DFT results

[GGA-PBEsol] fluorite-type nickel disilicide: average DOS within approximately ±0.2 eV of the Fermi level = 0.298 states/eV per atom, average Fermi velocity = 6.649 10⁵ m/s, shear modulus (VRH average) = 52.17 GPa, Young's modulus (Voigt–Reuss–Hill average) = 141.0 GPa, elastic tensor component C11 = 198.0 GPa, elastic tensor component C12 = 138.1 GPa
[DFT-LDA] MnMoO4 (manganese(II) molybdate) in Cmmm, under biaxial strain of +1% in the (010) plane: unit-cell parameter a = 6.449 Å, b-axis length = 6.528 Å, c = 2.810 Å, ρ = 6.032 g/cm^3, average distance from each atom to its closest neighbor = 1.892 Å, min. Mo–1NN distance = 1.942 Å; vs expt.: unstrained MnMoO4 (α, C2/m): density = 4.05 g/cm³ (297 K, pycnometry)
[PBE+rVV10L] LiInSn in P6_3/mmc (remark: doubtful: it includes the strain energy of another functional's geometry): E_f = -0.16 eV per atom
[GGA-PBEsol] Cr6CdGe in Pm-3: volume per atom = 12.4 A^3/atom
[GGA-PBEsol] Pb2HfTiO6 in P4mm: unit-cell parameter a = 5.631 Å, c = 4.188 Å, ρ = 9.214 g/cm^3, average distance from each atom to its closest neighbor = 2.044 Å, min. Pb–1NN distance = 2.537 Å, maximum distance from Pb to its first-shell neighbors = 2.859 Å
[GGA-PBE] HfTiN in Pmn2_1, under uniaxial strain of +3.6% in the [010] direction: strain energy = 8.261 meV atom⁻¹, uniaxial stress (+ tensile, − compressive) = 5.782 GPa
[GGA-PBEsol] Sc2YN3 in P-3m1: average DOS within approximately ±0.2 eV of the Fermi level = 0.028 states/eV per atom
[bond-order (force field)] wurtzite cadmium(II) selenide, under biaxial strain of +0.8% in the (0001) plane: strain energy = 0.926 meV atom⁻¹, direction-averaged in-plane stress σip (positive for tension) = 0.694 GPa
[HSE] MnCl2 (manganese dichloride), 2D form: highest spin magnetic moment among all atomic sites = 4.583 μ_B
[GGA-PBEsol] Sn7Si in P3m1, +1.5% biaxial strain in the (10-10) plane: strain energy = 4.018 meV atom⁻¹, direction-averaged in-plane stress σip (positive for tension) = 1.229 GPa
[GGA-PBEsol] ordered Sn0.5Ge0.25Si0.25 in Pmm2, under biaxial strain of +1.5% in the (001) plane: average DOS within approximately ±0.2 eV of the Fermi level = 0.068 states/eV per atom, strain energy = 3.202 meV atom⁻¹, direction-averaged in-plane stress σip (positive for tension) = 1.296 GPa
[GGA-PBE] GeSnO2, sheet: ionization energy = 5.15 eV
[DFT-LDA] h-BN in P63/mmc, +1.2% biaxial strain in the (0001) plane: volume per atom = 9.0 A^3/atom; vs expt.: unstrained BN (P63/mmc): volume = 9.04 Å³/atom (diffraction)
[r²SCAN] Hf2ZrO6 in P-3m1, pressure: 15 GPa: theoretical direct gap Eg,dir = 4.374 eV
[GGA-PBEsol] perovskite rubidium manganese trifluoride, under biaxial strain of +1% in the (001) plane: highest spin magnetic moment among all atomic sites = 4.089 μ_B, strain energy = 1.009 meV atom⁻¹, direction-averaged in-plane stress σip (positive for tension) = 1.156 GPa
[GGA-PBE] Fe2AsBr in P-6m2, at 15 GPa: magnetization M = 0.66 μ_B/atom
[PET-OMat-S (machine-learned potential)] ZrNbF6 in Fm-3m: lowest zone-center optical phonon frequency (negative if imaginary) = 26.95 cm⁻¹
[GFN1-xTB (tight binding)] ordered Sn0.5Si4.5C in P3: electron band mass = 0.52 m₀
[DFT-LDA] ordered BiTe0.5Se0.5 in P3m1, +2.25% biaxial strain parallel to (0001), zero out-of-plane strain (remark: doubtful: the gap is so narrow that the bands may be crossed or inverted): theoretical direct gap Eg,dir = 0.101 eV
[GGA-PBEsol] TaNbC in P3m1, under uniaxial strain of +1% in the [1-100] direction: volume per atom = 13.8 A^3/atom
[SevenNet-l3i5 (machine-learned potential)] Ti3NbN4 in P4/mmm: volume per atom = 10.0 A^3/atom
[GGA-PBE] Sr2HfZrO6 in I4/m: unit-cell parameter a = 5.797 Å, c = 8.364 Å, ρ = 6.391 g/cm^3, average distance from each atom to its closest neighbor = 2.197 Å, min. O–1NN distance = 2.082 Å, maximum distance from O to its first-shell neighbors = 2.108 Å
[vdW-DF] HfWO5 in Cc (remark: doubtful): hole eff. mass (directional harmonic avg.) = 3.511 m₀
[MACE-MPA-0 (machine-learned potential)] BiTe (bismuth monotelluride) in R-3m, under biaxial strain of -0.5% in the (0001) plane (remark: doubtful: it relaxed to a cell whose proportions differ from the given one's by over 8%): volume per atom = 34.3 A^3/atom; vs expt.: unstrained BiTe (P-3m1): volume = 33.94 Å³/atom (diffraction)